* BaZnBiH (P3m1): r2SCAN hole mass (harmonic mean over directions) 0.102 m_e
* Mn2Fe4SnSi (P4/mmm), 1 + 1 superlattice: PBEsol+SOC density of states within about 0.4 eV of the Fermi level 0.890 states/eV per atom, largest spin moment on one atom 2.914 μB, largest orbital moment on one atom, in size 0.023 μB
* LaZrMn4 (F-43m), 1 + 1 superlattice: SOGGA (remark: doubtful: it includes the strain energy of another functional's geometry) energy of formation 0.14 eV/atom
* chalcopyrite ZnSiP2 (I-42d): HSE06 lattice constant a 5.397 Å, lattice constant c 10.46 Å, density 3.390 g/cm³, mean distance to the nearest neighbour 2.283 Å, mean distance from P to its 4 nearest neighbours 2.314 Å; vs experiment: a = 5.398 Å (chalcopyrite, X-ray diffraction), density 3.39 g/cm³ (X-ray)
* LuVCo4 (F-43m): LDA net moment 0.00 μB/atom
* ScTaIr2Sb2 (Pmn2_1): HLE17 mean electron mass 0.64 m_e
* ZrWSe4 (Cm): GFN1-xTB (tight binding) (remark: doubtful: it relaxed to a cell whose proportions differ from the given one's by over 8%) volume 21.1 Å³/atom
* FeNiZn4CdAg (Pmm2), 2 + 2 superlattice: r2SCAN (remark: doubtful) net moment 0.33 μB/atom
* AgGa3AsPSe2 (Pmm2), 1 + 1 superlattice: r2SCAN energy of formation -0.49 eV/atom
* Ba2Sr2Pt2AuZn (P-6m2), 2 + 2 superlattice: HSE06 density of states within about 0.4 eV of the Fermi level 0.526 states/eV per atom
* InCrFBrCl (Pmmm), 3 + 3 superlattice: HSE06 net moment 0.80 μB/atom
* Fe2CoGe (F-43m): PBEsol net moment 1.25 μB/atom; vs experiment: saturation moment per atom 1.35 μB (polycrystal, 5 K, SQUID magnetometry at 5 T)